monoclinic Ti2YLaO6 [P21/m] | DFT (r2SCAN) | atomic volume 12.0 Å³ per atom
Li2PtO3 [C2/m], no spin | DFT (r2SCAN) | theoretical energy band gap 2.41 eV [experimental value: Li2PtO3 (C2/m): band gap 2.3 eV (UV-visible reflectance)]
monoclinic ReRuO4 [Pc] | DFT (r2SCAN) | theoretical energy band gap 0.00 eV
cubic PuMnF6 [Fm-3m] | r2SCAN+U | maximum local moment m_max 4.15 μB | saturation magnetic polarisation J_s 0.69 T | energetic preference for ferromagnetism over the lowest-lying alternative ordering 31 meV per magnetic atom
tetragonal VCsO2 [I-42d] | r2SCAN+U | enthalpy of formation -2.13 eV atom⁻¹
triclinic BePbSiO4 [P1] | DFT (PBE) | enthalpy of formation -2.32 eV atom⁻¹
rhombohedral Fe3CuNa4O8 [R-3m] | r2SCAN+U | theoretical density 4.47 g/cm^3 | ΔE vs. competing phases 17 meV per atom
orthorhombic CuAgTl2Te2 [Pmn21] | r2SCAN+rVV10 | enthalpy of formation -0.20 eV atom⁻¹
tetragonal Mn2LiP2 [P-4m2] | DFT (r2SCAN) | maximum local moment m_max 3.92 μB | saturation magnetic polarisation J_s 0.00 T | modulus of the electron spin polarization P(E_F) 0.0 % | energetic preference for ferromagnetism over the lowest-lying alternative ordering -30 meV per magnetic atom
LaPt2GeSi [P4/nmm] | the RPA on formation and cohesion (on PBEsol's orbitals) | formation energy in the random phase approximation -1.04 eV atom⁻¹
TbMnO3 [Pnma] | hybrid DFT (HSE06) (remark: 4f levels left out) | HSE06 band gap reduction on ferromagnetic spin alignment 0.79 eV | HSE06 band gap in the ferromagnetic state 1.89 eV
tetragonal CoCeSiH [P4/nmm] | DFT (r2SCAN) | atomic volume 14.5 Å³ per atom